DFT results

The (116) surface of YPd2Si2 [I4/mmm] was studied in DFT-PBEsol, where its workfunction equals 4.11 eV.
the Cu2TmSi2 (114) surface [I4/mmm, tetragonal] was studied in DFT-r2SCAN, where its workfunction equals 4.15 eV.
Within DFT-r2SCAN, the (001) surface of HoRh3As2 [C2/m] is found to have a workfunction of 3.36 eV.
the (116) PrGa$_{2}$Al$_{2}$ surface [I4/mmm, No. 139] was studied in DFT-r2SCAN, where its workfunction equals 4.00 eV.
the (211) niobium metal surface was studied in r2SCAN+rVV10, where its workfunction equals 3.90 eV. In experiments on it, the work function is 4.45 eV ((211) face).
Within DFT-r2SCAN, the (010) YGa surface [Cmcm, No. 63] is found to have a workfunction of 2.91 eV.
The (011) surface of BaPd4B [Pnma] was studied in DFT-r2SCAN, where its workfunction equals 2.54 eV.
Within DFT-r2SCAN, the (10$\bar{1}$2) LaHf$_{2}$N$_{3}$ surface [P$\bar{3}$m1, No. 164] is found to have a workfunction of 1.87 eV.
Within r2SCAN+rVV10, the (010) surface of Nd3ZnO [Cmcm] is found to have a workfunction of 3.19 eV.
The (221) surface of B2 MgAu [Pm-3m] was studied in DFT-r2SCAN, where its workfunction equals 3.91 eV.
Within r2SCAN+rVV10, the (11-1) surface of Zr5N2 [C2/c] is found to have a workfunction of 3.30 eV.
Within DFT-r2SCAN, the (112) surface of TiCo4Be3 [P4/mmm] (no spin) is found to have a workfunction of 4.68 eV.
Within DFT-r2SCAN, the (10$\bar{1}$1) SrAuP surface [P6$_{3}$/mmc, No. 194] is found to have a workfunction of 2.44 eV.
Within DFT-r2SCAN, the (001) Mn$_{4}$Co$_{5}$Ga surface [P4/mmm, No. 123] is found to have a workfunction of 4.40 eV.
Within DFT-PBEsol, the (001) Ti$_{2}$Si surface [I4/mcm, No. 140] is found to have a workfunction of 4.48 eV.
the (131) MgZr$_{5}$N$_{6}$ surface [C2/m, No. 12] was studied in DFT-r2SCAN, where its workfunction equals 2.09 eV.